{"formula": "TaCaO2N", "sg": "Pmc21", "xc": "optB86b-vdW", "formation energy [eV per atom]": -2.6}
{"formula": "NiBa3Sb2O9", "sg": "P63mc", "xc": "r2SCANh", "formation energy [eV per atom]": -2.3}
{"formula": "V4Ag11KO16", "sg": "Pbca", "xc": "PBE+D3", "formation energy [eV per atom]": -1.2}
{"formula": "wolframite-type WMgO4", "xc": "r²SCAN", "formation energy [eV per atom]": -2.7, "measured": "formation enthalpy = -2.495 eV/atom (298 K)"}
{"formula": "diopside (MgCaSi2O6)", "sg": "C2/c", "xc": "LAK", "formation energy [eV per atom]": -3.2, "measured": "formation enthalpy = -3202.4 kJ/mol (298 K)"}
{"formula": "Nb2NiO6", "sg": "Pbcn", "xc": "GGA-PBEsol", "formation energy [eV per atom]": -2.3}
{"formula": "cubic Mg2Si", "xc": "revPBE", "formation energy [eV per atom]": -0.2, "measured": "formation enthalpy = -67 kJ/mol"}
{"formula": "spinel WNa2O4", "xc": "revPBE+D3", "formation energy [eV per atom]": -2.1, "measured": "formation enthalpy = -1542 kJ/mol (298 K, Kubaschewski's thermochemical tables)"}
{"formula": "BeSO4", "sg": "I-4", "xc": "PBE0", "formation energy [eV per atom]": -1.9, "measured": "formation enthalpy = -1205.2 kJ/mol (alpha)"}
{"formula": "In2Zn3S6", "sg": "P3m1", "xc": "BEEF-vdW", "formation energy [eV per atom]": -0.7}
{"formula": "Bi2Ga4O9", "sg": "Pbam", "xc": "rVV10", "formation energy [eV per atom]": -1.8}
{"formula": "NiGd", "sg": "Cmcm", "xc": "HSE06+D3", "formation energy [eV per atom]": -0.4, "measured": "formation enthalpy = -60.6 kJ/mol (powder, direct synthesis calorimetry)"}